Computed values

With MS0, we obtain for LuCuSn (space group P63mc) a DOS within ~0.2 eV of EF of 0.141 states/eV per atom. Calculations on ZnAl2SeTe3 (space group #1) with r2SCAN (remark: without LO-TO splitting) yield a highest optical phonon frequency at Γ of 346 1/cm. Calculations on Ag2CuSbSe4 (space group #121) with r2SCAN yield an atomic volume of 25.8 Å³/atom. With SG4, we obtain for Ca5MgGe2O2 (space group Imm2) (remark: doubtful: the cell and its end members may not have kept one structure) a mixing enthalpy with respect to Imma Ca3GeO and Imma Mg3GeO of 11.90 meV per atom. Calculations on ordered Ta1.5Nb0.5CN (space group #25) with r2SCAN yield an atomic volume of 11.1 Å³/atom. Calculations on Al6PAs5 (space group #115) with PET-OMat-S (machine-learned potential) yield an atomic volume of 23.1 Å³/atom. Calculations on MoTiSiGe3 (space group C2) with r2SCAN yield an atomic volume of 15.1 Å³/atom. With r2SCAN, we obtain for ordered BaMg0.25Zn0.75Ge (space group #121) (remark: without LO-TO splitting) a highest optical phonon frequency at Γ of 262 1/cm. Calculations on NbVW2 (space group #216) with HSEsol (remark: without LO-TO splitting) yield a highest optical phonon frequency at Γ of 289 1/cm. With r2SCAN, we obtain for Zn3CoN (space group P4/mmm) (+2% uniaxial strain along [001]) a wavenumber of the lowest-lying optical phonon at the Brillouin zone centre (negative if imaginary) of -103.6 1/cm. With r2SCAN+rVV10, we obtain for Nb3Co4Zn (space group #166) an E_form of -0.15 eV per atom. With r2SCAN, we obtain for CoFI (space group #11) a highest spin magnetic moment among all atomic sites of 2.551 μ_B. With LDA, we obtain for Ag2CdVTe4 (space group #121) (uniaxial [001] strain of -1.5%, laterally clamped) a net spin moment of 0.13 μ_B/atom. Calculations on Y2Pt3PdGa2 (space group #156) with HSE06 (remark: doubtful: it includes the strain energy of another functional's geometry) yield an E_form of -1.19 eV per atom. With BEEF-vdW, we obtain for Pt5S3Se5Te2 (space group P3m1) (at 6 GPa) a DOS within ~0.4 eV of EF of 0.302 states/eV per atom. Calculations on LiTaOsSi (space group F-43m) with WC yield a theoretical bandgap energy of 0.41 eV. With PBEsol, we obtain for V4GaC2P (space group #187) a DOS within ~0.2 eV of EF of 0.501 states/eV per atom, a modulus of rigidity (Hill average) of 142.3 GPa, a Young's modulus (Voigt–Reuss–Hill average) of 348.2 GPa, an elastic tensor component C11 of 369.1 GPa, an elastic tensor component C12 of 96.53 GPa and an elastic tensor component C13 of 152.0 GPa. With PBEsol, we obtain for K2NaTa3O9 (space group #164) an elastic tensor component C33 of 327.4 GPa, an elastic tensor component C44 of 156.5 GPa, a Poisson's ratio (Hill) of 0.247, a vL (polycrystal) of 7.286 km/s, an isotropic aggregate VS of 4.223 km/s and a Debye temperature from elastic constants of 600.6 K. Calculations on MgZn2O3 (space group #139) (biaxially strained by +0.75% in the (001) plane) with r2SCAN yield an atomic volume of 9.7 Å³/atom. With r2SCAN+SOC, we obtain for Rb2CuBi (space group #63) a theoretical bandgap energy of 0.90 eV. With LDA, we obtain for NbAu (space group #67) a DOS within ~0.2 eV of EF of 0.562 states/eV per atom, a ⟨vF⟩ of 5.499 10⁵ m/s, a modulus of rigidity (Hill average) of 38.49 GPa, a Young's modulus (Voigt–Reuss–Hill average) of 108.5 GPa, a Poisson's ratio (Hill) of 0.409 and a vL (polycrystal) of 4.186 km/s. With SCAN+rVV10, we obtain for YAl3O6 (space group #146) (uniaxial strain ∥ [0001]: +2.25%) an elastic strain energy of 4.123 meV per atom and a uniaxial stress (tension positive) of 6.507 GPa. With GW (G0W0@PBE), we obtain for N3Cl (space group Cmc21) (at 2 GPa) a theoretical bandgap energy of 5.30 eV. Measurements on InP (F-43m) find a shear modulus of 34.3 GPa (isotropic average of measured elastic constants) and a Young's modulus of 89 GPa. Measurements on InP (zincblende, F-43m) find a Poisson's ratio of 0.369 (single crystal, 300 K, stress and transverse strain within {111} plane, from measured elastic constants, ultrasonic wave velocities). Calculations on B1 indium phosphide with r2SCAN yield a modulus of rigidity (Hill average) of 45.90 GPa, a Young's modulus (Voigt–Reuss–Hill average) of 116.5 GPa, an elastic tensor component C11 of 164.9 GPa, an elastic tensor component C12 of 43.76 GPa, a highest zone-center phonon frequency of the computed cell of 271.7 1/cm and a Poisson's ratio (Hill) of 0.269.